| formula | space group | case | theory | remark | result | lab value |
|---|---|---|---|---|---|---|
| Ge5S2Se2Te | R3m | - | B3LYP+SOC | - | calculated Eg^dir 0.974 eV | - |
| rhombohedral antimony(III) telluride | - | sheared by +3.6% between the [1-100] and [11-20] axes | MACE-MPA-0+D3(BJ) (machine-learned potential) | without LO-TO splitting | highest optical phonon frequency at Γ 173 cm⁻¹ | unstrained Sb2Te3 (rhombohedral, R-3m): highest zone-centre phonon = 165 cm⁻¹ (Raman spectroscopy) |
| Hf2ZrVN4 | Pmmm | lattice fixed to that of Hf2ZrTiN4 | HSE06 | - | magnetic moment per atom 0.26 μB/atom | - |
| Ba3Hf3Sb2P4 | P-1 | - | r2SCAN | - | N(E) within ~0.4 eV of EF 0.203 states/eV per atom | - |
| Ti2Ru | I4/mmm | - | PBEsol | - | N(E) within ~0.2 eV of EF 0.989 states/eV per atom; mean Fermi speed 3.116 10⁵ m/s; orientationally averaged unscreened plasma frequency 4.649 eV; Drude plasma frequency for light polarized in the basal plane 5.223 eV; Drude plasma frequency for light polarized along c 3.206 eV; (ρλ)_avg over directions 8.613 10⁻¹⁶ Ω m² | - |
| W4Se5STe2 | Cm | - | r2SCAN+rVV10 | - | mean separation ⟨d⟩ between sulfur and its 3 closest neighbors 2.425 Å; mean separation ⟨d⟩ between selenium and its 3 closest neighbors 2.536 Å | - |
| K2SeCl4 | I4/mmm | lattice fixed to that of K2TeCl4 | HSE06 | without LO-TO splitting | highest optical phonon frequency at Γ 266 cm⁻¹ | - |
| SiSn | Imm2 | -1.5% uniaxial deformation along [001] | HSE06 | - | calculated Eg^dir 0.534 eV | - |
| Zr2PdCu3Al2 | P3m1 | - | PBEsol | - | single-crystal elastic constant C33 256.4 GPa; single-crystal elastic constant C44 62.18 GPa; Hill-averaged Poisson ratio 0.297; polycrystalline P-wave velocity 5.742 km/s; S-wave velocity of the polycrystalline material 3.086 km/s; θD from the mean sound velocity 411.3 K | - |
| La2RhPd | P4/mmm | - | mBEEF | - | N(E) within ~0.2 eV of EF 0.497 states/eV per atom | - |
| delafossite CoPdO2 | R-3m | - | r2SCAN | - | intrinsic resistivity at 300 K 4.9 μΩ-cm | resistivity = 2100 μΩ cm (delafossite, along c, 298 K) |
| Hf2Sn2O | P4/mmm | - | PBEsol | - | lowest zone-centre optic mode frequency (negative when imaginary) 25.17 cm⁻¹ | - |